Simulation summary

We ran r2SCAN on GdFeO3-type SRO and found that its magnetic moment per atom is 0.40 μB per atom. As measured, it has a saturation moment per atom of 0.32 μB (orthorhombic perovskite, single crystal, magnetization).
We ran r2SCAN+U on Lu2NiTiO6 (space group R-3, no. 148) and found that its magnetic moment per atom is 0.00 μB per atom.
When Cs3VCl6·4H2O (space group Immm, no. 71) is calculated with r2SCAN+U, the magnetic moment per atom is 0.09 μB per atom.
When NaBa3OsO6 (space group R-3c, no. 167) is calculated with r2SCAN, the magnetic moment per atom is 0.00 μB per atom.